| crystal | symmetry | case | theory | remark | result | measured |
|---|---|---|---|---|---|---|
| NbSeS | Pm | - | rVV10 | doubtful: the cell and its end members may not have kept one structure | energy of mixing from NbSe2 and NbS2 in the R3m structure -0.567 meV/atom | - |
| tetragonal LaSc2In3 | #123 | - | LDA | - | density of states within about 0.2 eV of the Fermi level 0.651 states/eV per atom | - |
| KZnSb | P-6m2 | - | SCAN0 | - | theoretical smallest direct gap 1.967 eV | - |
| monoclinic CsKCd2SPo2 | #8 | (001) biaxial strain, ε = +3.6% | PBEsol | without LO-TO splitting | highest zone-center phonon 295 cm⁻¹ | - |
| CaMg2Sb2 | P-3m1 | +3% biaxial strain in the (0001) plane, other dimensions held | GLLB-SC | - | theoretical smallest direct gap 2.010 eV | - |
| RbNaTeCl6 | P312 | - | HSE06 | doubtful: it includes the strain energy of another functional's geometry | formation energy -1.24 eV per atom | - |
| A15 V3Ir | #223 | - | PBEsol | - | volume 13.2 Å³ per atom | volume 13.70 Å³/atom (diffraction) |
| Zr2Al | I4/mcm | +3% uniaxial strain along [100] | MACE-MPA-0 (machine-learned potential) | - | lowest optical phonon at the zone centre (negative if imaginary) 36.98 cm⁻¹ | - |
| tetragonal TiIrAgAl6 | #99 | lattice parameters set to TiIrCuAl6 values | HSE06 | - | theoretical band gap 0.00 eV | - |
| rhombohedral Ba2Li3Ge | #166 | lattice parameters set to Ba2Mg3Ge values | AM05 | - | density of states within about 0.2 eV of the Fermi level 1.091 states/eV per atom | - |
| orthorhombic K2AgI2Br | #71 | - | PET-OMat-S (machine-learned potential) | - | volume 38.3 Å³ per atom | - |
| monoclinic Ag2ZnSiO4 | #7 | +1% axial strain in the [001] direction | PBEsol | without LO-TO splitting | highest zone-center phonon 899 cm⁻¹ | - |
| hexagonal Hf4AlAsN2 | #187 | - | PET-MAD-S 1.6 (machine-learned potential) | - | volume 15.5 Å³ per atom | - |
| YCu2GeAs | I4mm | on the lattice of YRu2GeAs | HSE06 | doubtful | density of states within about 0.2 eV of the Fermi level 0.240 states/eV per atom | - |
| cubic TiRuIrAl | #216 | - | LDA | - | shear modulus (Hill average) 144.5 GPa; Young's modulus (Hill average) 365.8 GPa; elastic constant C11 459.6 GPa; elastic constant C12 160.8 GPa; elastic constant C44 141.3 GPa; Poisson's ratio (Hill average) 0.266 | - |
| trigonal In2GaTeSe2 | #156 | -1.6% axial strain in the [11-20] direction | r2SCAN+D3(BJ) | - | volume 29.6 Å³ per atom | - |
| zinc-blende AlAs | - | -1.5% axial strain in the [110] direction | PBEsol | - | energy relative to the unstrained cell 1.732 meV/atom; uniaxial stress, positive in tension -1.629 GPa | - |
| monoclinic Rb2Hg2TeSe | #12 | - | r²SCAN | - | mean electronic relative permittivity 4.425; long-wavelength refractive index (mean over directions) 2.103 | - |
| trigonal InAl3SbAs3 | #156 | (10-10) biaxial strain, ε = +1.5% | optB88-vdW | - | volume 27.3 Å³ per atom | - |
| Lu3C | Immm | - | r²SCAN | - | density of states within about 0.2 eV of the Fermi level 1.043 states/eV per atom; mean Fermi velocity 2.159 10⁵ m/s; shear modulus (Hill average) 45.90 GPa; Young's modulus (Hill average) 112.1 GPa; Poisson's ratio (Hill average) 0.221; longitudinal speed of sound in a polycrystal 3.619 km/s | - |
| MgSnS3 | R-3 | - | r2SCAN+D3(BJ) | without LO-TO splitting | highest zone-center phonon 362 cm⁻¹ | - |
| TaNbPdNi | P4mm | - | r²SCAN | - | formation energy -0.26 eV per atom | - |
| geikielite (MgTiO3) | #148 | - | HSE06+BSE | - | binding energy of the lowest direct exciton 0.957 eV; energy of the lowest bright exciton 4.446 eV; refractive index at 589 nm with excitons 2.217 | refractive index 2.19 (geikielite (hexagonal), mean index) |
| cubic ZrIrPdAl | #216 | - | PBEsol | - | density of states within about 0.2 eV of the Fermi level 0.562 states/eV per atom; mean Fermi velocity 4.474 10⁵ m/s; Drude plasma energy (mean over directions) 4.545 eV; resistivity times mean free path, ρλ (mean over directions) 11.99 10⁻¹⁶ Ω m² | - |
| hexagonal SrMgOTe | #186 | - | vdW-DF2 | - | volume 26.4 Å³ per atom | - |
| chalcopyrite GaAlAs2 | #122 | - | mBEEF | - | theoretical smallest direct gap 1.746 eV | - |
| orthorhombic Pb3Se4 | #55 | - | PBEsol | doubtful: it relaxed to a cell whose proportions differ from the given one's by over 8% | bulk modulus 39 GPa | - |
| monoclinic AgHgPS4 | #7 | - | PET-OMAD-S+D3(BJ) (machine-learned potential) | - | bulk modulus 44 GPa | - |
| GaAl4P2As3 | I-4m2 | +1.5% uniaxial strain along [110] | PBEsol | - | lowest optical phonon at the zone centre (negative if imaginary) 71.76 cm⁻¹; mean electronic relative permittivity 9.564; long-wavelength refractive index (mean over directions) 3.092 | - |
| Ba2SrW2O9 | R-3m | - | SCAN0 | - | theoretical band gap 5.12 eV | - |
| tetragonal Ca2AgAlS4 | #121 | - | r²SCAN | - | formation energy -1.53 eV per atom | - |
| Sr3Zn3BiAs2H3 | R3 | - | PBEsol | doubtful | mean electronic relative permittivity 11.77; long-wavelength refractive index (mean over directions) 3.431 | - |